As measured, Bi2MnTe4 (R-3m) has a band gap of 0.17 eV (single crystal, 30 K, infrared interband onset). Within PBE0, manganese bismuth telluride in #166 is found to have a calculated electronic band gap of 1.90 eV.
Experimentally, Y2SiO5 (C2/c) has a volume of 13.32 Å³/atom (diffraction). X2 phase yttrium orthosilicate was studied in HSEsol, where its atomic volume equals 13.1 Å³ per atom.
In experiments on LaP (Fm-3m), the formation enthalpy is -72.2 kcal/mol (NaCl type). Within r2SCAN, rock-salt lanthanum phosphide in #225 is found to have a formation energy per atom of -1.82 eV per atom.
Within HSE06, CaAl4O7 in C2/c is found to have a calculated Eg^dir of 5.82 eV.
Measurements on CsErZnSe3 (Cmcm) find a volume of 29.45 Å³/atom (153 K, diffraction). Within BEEF-vdW, CsErZnSe3 in Cmcm is found to have an atomic volume of 31.3 Å³ per atom.
When HfRh (Pm-3m) is measured, the formation enthalpy is -191.6 kJ/mol (experimental value quoted from Topor and Kleppa). CsCl-type HfRh was studied in PBE+D3, where its formation energy per atom equals -0.82 eV per atom.
Within optB88-vdW, wolframite-type indium niobate is found to have a shear modulus (isotropic average) of 63.2 GPa, a polycrystalline Young's modulus E of 168 GPa, a Poisson's ratio of a randomly oriented polycrystal of 0.332, a stiffness matrix element C11 of 242 GPa, a stiffness matrix element C12 of 139 GPa and a stiffness matrix element C13 of 140 GPa.
In experiments on BaFeF4 (Cmc21), a = 4.24, b = 14.873, c = 5.834 Å (diffraction, on the paper's own axes). BaFeF4 in Cmc21 was studied in PBEsol, where its lattice parameter along the a axis equals 4.267 Å, its unit cell dimension b equals 14.849 Å and its c lattice constant equals 5.608 Å.
Measurements on Cu2ZnGeSe4 (I-42m) find a volume of 21.73 Å³/atom (diffraction). stannite-type copper zinc germanium selenide was studied in HSE06, where its atomic volume equals 22.1 Å³ per atom.
Within BLYP, Eu2ZnGe2OS6 in #113 (remark: in its own antiferromagnetic order) is found to have a total magnetic moment per atom of 0.00 μ_B/atom.
When K2Ca(CO3)2 (R-3m) is measured, the volume is 13.83 Å³/atom (diffraction). Within LAK, K2Ca(CO3)2 in #166 is found to have an atomic volume of 13.6 Å³ per atom.
Experiment gives ZrCoSb (F-43m) a bulk modulus of 135 GPa. half-Heusler ZrCoSb in F-43m was studied in PBE+D3, where its compression modulus equals 148 GPa.
When CaF2 (Fm-3m) is measured, the bulk modulus is 83 GPa (fluorite). Within PBE0, fluorite calcium fluoride is found to have a compression modulus of 84 GPa.
In experiments on Ba2InSbSe5 (Cmc21), a = 4.305, b = 18.968, c = 13.034 Å (153 K, X-ray diffraction, on the paper's own axes). Within PBEsol, Ba2InSbSe5 in Cmc21 is found to have a lattice parameter along the a axis of 4.278 Å, a unit cell dimension b of 18.879 Å and a c lattice constant of 13.004 Å.
hexagonal CrH in P63/mmc was studied in revTPSS, where its spin contribution to the Cr magnetic moment equals 0.00 μ_B.
In experiments on FeNi3 (Pm-3m), the C11 is 246 GPa (298 K) and the C12 is 153.8 GPa (rectangular parallelepiped resonance). Within vdW-DF2, awaruite (FeNi3) is found to have a shear modulus (isotropic average) of 70.3 GPa, a polycrystalline Young's modulus E of 183 GPa, a Poisson's ratio of a randomly oriented polycrystal of 0.305, a stiffness matrix element C11 of 220 GPa, a stiffness matrix element C12 of 125 GPa and a stiffness matrix element C13 of 125 GPa.
Within HSE06, α-NaFeO2-type KBiSe2 is found to have a formation energy per atom of -0.85 eV per atom.
Experimentally, Na2MoO4 (Fd-3m) has a volume of 13.50 Å³/atom (298 K, diffraction). Within revTPSS, sodium molybdate in #227 is found to have an atomic volume of 13.7 Å³ per atom.
Measurements on ZnF2 (P42/mnm) find a refractive index of 1.497 (rutile, single crystal). Within r2SCAN, rutile ZnF2 in P42/mnm (on the r2SCAN+D4 structure) (remark: of the electrons alone, at long wavelengths) is found to have a n of 1.55 and a birefringence of 0.0317.
Experimentally, Pr2O3 (P-3m1) has an optical gap of 3.9 eV (at an unstated temperature, on a single crystal). Within r2SCAN with independent particles and HSE06's gap, where absorption reaches 1 per μm, A-type Pr2O3 in P-3m1 (on the r2SCAN structure) (remark: by direct transitions alone, 0.59 eV above the indirect gap; 4f levels left out) is found to have a calculated optical gap E_opt of 5.77 eV.
Within LAK, perite PbBiO2Cl is found to have a formation energy per atom of -1.51 eV per atom.
Measurements on SbO2 (Pna21) find a formation enthalpy of -214 kcal/mol for Sb2O4, or -1.55 eV/atom (orthorhombic, 298 K). Within vdW-DF-cx, cervantite (antimony tetroxide) is found to have a formation energy per atom of -1.43 eV per atom.
In experiments on K2Si2O5 (Cc), the volume is 15.15 Å³/atom (150 K, diffraction). K2Si2O5 in Cc was studied in SCAN, where its atomic volume equals 15.1 Å³ per atom.
Experimentally, Cu2ZnSnSe4 (I-4) has a highest zone-centre phonon of 236 cm⁻¹ (powder, Raman). stannite CZTSe was studied in r2SCAN0 (remark: without LO-TO splitting), where its highest optical phonon frequency at Γ equals 247 cm^-1.
Measurements on Cs3Sb2I9 (P-3m1) find a volume of 45.73 Å³/atom (diffraction). Within vdW-DF3-opt2, 2D layered perovskite cesium antimony iodide is found to have an atomic volume of 44.6 Å³ per atom.
Within r2SCAN0, alpha-Bi2O2(SeO3) in #39 (remark: of the electrons alone, at long wavelengths) is found to have a n of 2.04 and a birefringence of 0.113.
Within BLYP, spinel CdCr2O4 in Fd-3m is found to have a formation energy per atom of -1.86 eV per atom.
As measured, PdS2 (Pbca) has a = 5.46, b = 5.541, c = 7.531 Å (powder, on the paper's own axes). orthorhombic PdS2 in Pbca was studied in rVV10, where its lattice parameter along the a axis equals 5.586 Å, its unit cell dimension b equals 5.662 Å and its c lattice constant equals 7.528 Å.
Within revPBE+D3, Sc2Al in #194 is found to have a formation energy per atom of -0.36 eV per atom.
Within PBE, RuIn3 in #136 is found to have a formation energy per atom of -0.14 eV per atom.
Measurements on Bi4Ge3O12 (I-43d) find a C44 of 43.6 GPa (single crystal, 298 K). Bi4Ge3O12 in I-43d was studied in PBE+D3, where its stiffness matrix element C33 equals 116 GPa, its stiffness matrix element C44 equals 40.5 GPa and its stiffness matrix element C66 equals 40.5 GPa.
As measured, BaMoO4 (I41/a) has a static permittivity of 9.3 (ceramic, microwave frequency). tetragonal barium molybdate was studied in HSE06+D3, where its static k value equals 9.3.